[HSE06 hybrid DFT] rhombohedral InSbTe3 (space group R3m): theoretical least direct gap = 0.87 eV, theoretical band gap with spin-orbit coupling = 0.14 eV
[HSE06 hybrid DFT] trigonal Sn2ZrO6 (space group P-31m): theoretical least direct gap = 5.12 eV, theoretical band gap with spin-orbit coupling = 5.12 eV, density = 6.46 g/cm³, energy above competing phases = 100 meV/atom
[HSE06 hybrid DFT] β-FeP4 (space group C2/c): theoretical least direct gap = 1.85 eV [measured: FeP4 (monoclinic, P21/c): band gap 0.32 eV (300 K, thermal gap, twice the resistivity activation energy, resistivity vs temperature)]
[HSE06 hybrid DFT] rhombohedral Sr3B2O6 (space group R-3c): theoretical least direct gap = 6.45 eV
[HSE06 hybrid DFT] cubic ordered Cd0.25Zn0.75Se (space group P-43m): theoretical least direct gap = 2.05 eV, theoretical band gap with spin-orbit coupling = 1.91 eV, density = 5.29 g/cm³, energy above competing phases = 13 meV/atom [measured: Cd0.25Zn0.75Se (alloy, F-43m): band gap 2.46 eV (film, 15 K, photoluminescence)]
[HSE06 hybrid DFT] monoclinic CuSbS3 (space group P2_1/c): theoretical least direct gap = 1.78 eV
[HSE06 hybrid DFT] chalcopyrite SnZnAs2 (space group I-42d): theoretical least direct gap = 0.76 eV, theoretical band gap with spin-orbit coupling = 0.64 eV [measured: band gap 0.73 eV (chalcopyrite, at Γ), band gap 0.75 eV]
[HSE06 hybrid DFT] orthorhombic ZnBa3O4 (space group Pnma): theoretical least direct gap = 4.36 eV, theoretical band gap with spin-orbit coupling = 4.36 eV, density = 6.27 g/cm³, energy above competing phases = 96 meV/atom